{"compound": "cubic LiLuNiSn", "space_group": "F-43m, No. 216", "method": "r2SCAN meta-GGA", "volume [Å³ per atom]": 16.5}
{"compound": "Bi2OS2", "space_group": "P4/nmm", "method": "vdW-DF-C09", "volume [Å³ per atom]": 21.9}
{"compound": "monoclinic ZrTaNbSi6", "space_group": "P2, No. 3", "method": "DFT (PBEsol)", "volume [Å³ per atom]": 14.9}
{"compound": "trigonal CaMg2P2", "space_group": "P-3m1, No. 164", "method": "DFT (PBEsol)", "volume [Å³ per atom]": 21.2}
{"compound": "orthorhombic LaCrSi2", "space_group": "Cmcm, No. 63", "method": "r2SCAN meta-GGA", "remark": "not the ground state", "volume [Å³ per atom]": 19.7}
{"compound": "tetragonal Rh3Pt", "space_group": "I4/mmm, No. 139", "method": "rMS-RPBEl", "volume [Å³ per atom]": 14.0}
{"compound": "open-framework silicon (Si24)", "system": "+0.5% (010) biaxial strain", "method": "EDIP (force field)", "volume [Å³ per atom]": 22.5, "observed": "unstrained Si (Fd-3m): volume = 20.02 Å³/atom (diffraction)"}
{"compound": "monoclinic NaGaAs", "space_group": "C2/m, No. 12", "system": "at 6 gigapascals", "method": "HSE12", "volume [Å³ per atom]": 20.5}